orthorhombic Ir5Ga3 (Cmmm) by MS0 => N(E) within ~0.2 eV of EF 0.720 states/eV per atom
rhombohedral CsReF6 (R-3m) by DFT (r2SCAN) => enthalpy of formation -2.6 eV/atom
tetragonal UPb3 (P4/mmm) by TM => N(E) within ~0.4 eV of EF 1.925 states/eV per atom, highest spin moment of any atom 2.460 μB [expt.: UPb3 (Pm-3m): ordered moment = 1.7 μB (polycrystal, for U, 4.2 K, powder neutron diffraction)]
hexagonal ZrS2 (P63mc) by r2SCAN+rVV10 => electron effective mass 0.71 m_e
rhombohedral V3PO7 (R3m), uud spin arrangement by DFT-PBEsol => nearest-neighbor distance averaged over all atoms 1.726 angstrom
tetragonal Li5PSe (P4/mmm) by PBEsol+D3(BJ) (remark: doubtful) => hole effective mass (harmonic mean over directions) 0.427 m_e
orthorhombic Hf2BiSb3 (Fmm2) by hybrid DFT (HSE06) => calculated bandgap energy 0.0 eV
Ti9O17 (P-1), -2% biaxial strain in the (010) plane by BEEF-vdW => N(E) within ~0.4 eV of EF 0.508 states/eV per atom
monoclinic AgScS2O8 (C2/m) by DFT-PBEsol => average volume per atom 14 Å^3/atom
tetragonal V3Mo4 (I4/mmm), under biaxial strain of -0.75% in the (110) plane by DFT (r2SCAN) => average volume per atom 14 Å^3/atom
ScTi2Cr3 (P4/mmm), +1.2% biaxial strain in the (001) plane by DFT-PBEsol (remark: doubtful) => cell length a 3.125 angstrom, cell length c 9.342 angstrom, crystallographic density Dx 5.399 g/cm^3, nearest-neighbor distance averaged over all atoms 2.671 angstrom, minimum first-shell distance around Cr 2.623 angstrom, first-shell Cr bond distance (max.) 3.125 angstrom
orthorhombic Ge4SOTe2 (Fmm2) by PET-MAD-S 1.6 (machine-learned potential) => bulk elastic modulus 20 GPa
BaTaRhO6 (P312) by MACE-MPA-0 (machine-learned potential) => lowest ω_opt(Γ) (< 0 if imaginary) 65.00 cm-1
orthorhombic V5ZnC2 (Immm) by hybrid DFT (HSE06) => enthalpy of formation -0.5 eV/atom
monoclinic Nb2Fe7 (C2/m), in the unit cell of Hf2Fe7 by DFT-PBEsol => nearest-neighbor distance averaged over all atoms 2.454 angstrom, mean Nb-site bond distance (CN = 16) 2.853 angstrom
trigonal MgCd2HgTe4 (P3m1), P3m1-ordered, unlike-pair fraction 30% by hybrid DFT (HSE06) => average volume per atom 35 Å^3/atom
wurtz-stannite AgCd2GaS4 by GLLB-SC => electron effective mass 0.17 m_e
cubic Sr2RuBiO6 (Fm-3m) by hybrid DFT (HSE06) => enthalpy of formation -1.8 eV/atom
Cu9In4 (P-43m), at 2.5 GPa by DFT-PBEsol => cell length a 8.990 angstrom, crystallographic density Dx 9.425 g/cm^3, nearest-neighbor distance averaged over all atoms 2.533 angstrom, minimum first-shell distance around Cu 2.463 angstrom, first-shell Cu bond distance (max.) 3.185 angstrom [expt.: Cu9In4 (cubic, P-43m) at ambient pressure: a = 9.097 Å]
trigonal WMo2S2Se2Te2 (P3m1), P3m1-ordered, unlike-pair fraction 4% by DFT (LDA) (remark: doubtful: it includes the strain energy of another functional's geometry) => total energy with respect to the P3m1 configuration with 0% unlike-atom pairs -1.691 meV atom⁻¹
trigonal In5Ga3Te4Se4 (P3m1), under 4 GPa pressure by HSE06+D3 => calculated bandgap energy 0.8 eV
tetragonal La2NiSnO6 (P4/mmm), under 3 GPa pressure by DFT-PBEsol => calculated bandgap energy 0.0 eV
AuSi4Sb2 (C2/m) by PET-OMAD-S (machine-learned potential) => average volume per atom 21 Å^3/atom
hexagonal Lu3RuGa2Zn3 (P-62m) by hybrid DFT (HSE06) (remark: without LO-TO splitting) => highest Γ-point phonon frequency 182 cm-1
Sc5PdGa4 (P4/mmm) by DFT (r2SCAN) => lowest ω_opt(Γ) (< 0 if imaginary) 66.12 cm-1
AuCuZn2 (Pmmn), -2.4% biaxial strain in the (001) plane, other dimensions held by DFT-PBEsol => lowest ω_opt(Γ) (< 0 if imaginary) 74.02 cm-1
orthorhombic NbMoB2 (Amm2) by MACE-MPA-0 (machine-learned potential) => average volume per atom 11 Å^3/atom
orthorhombic La2Cu2AlInGa4 (Pmm2), in the unit cell of La2Au2AlInGa4 by DFT-PBEsol => N(E) within ~0.2 eV of EF 0.308 states/eV per atom, Hill shear modulus 41.02 GPa, Hill-averaged Young's modulus 100.2 GPa, polycrystalline Poisson's ratio ν (Hill average) 0.222, isotropic aggregate VP 4.176 km/s, transverse acoustic velocity vT in polycrystalline form 2.497 km/s
Ruddlesden–Popper Sr3V2O7, under 3 GPa pressure by DFT (r2SCAN) => average volume per atom 12 Å^3/atom
V3PtB4 (Pmmm) by DFT (r2SCAN) => cell length a 2.976 angstrom, unit-cell parameter b 3.109 angstrom, cell length c 8.138 angstrom, crystallographic density Dx 8.626 g/cm^3, nearest-neighbor distance averaged over all atoms 1.992 angstrom, minimum first-shell distance around Pt 2.281 angstrom
monoclinic AuSbSe (C2/m) by DFT (r2SCAN) => cell length a 11.79 angstrom, unit-cell parameter b 4.018 angstrom, cell length c 6.764 angstrom, crystallographic density Dx 8.498 g/cm^3, nearest-neighbor distance averaged over all atoms 2.614 angstrom, conventional unit cell angle β 104.1 degrees
monoclinic SrPbBi4O8 (Cm) by DFT (LDA) => calculated bandgap energy 2.0 eV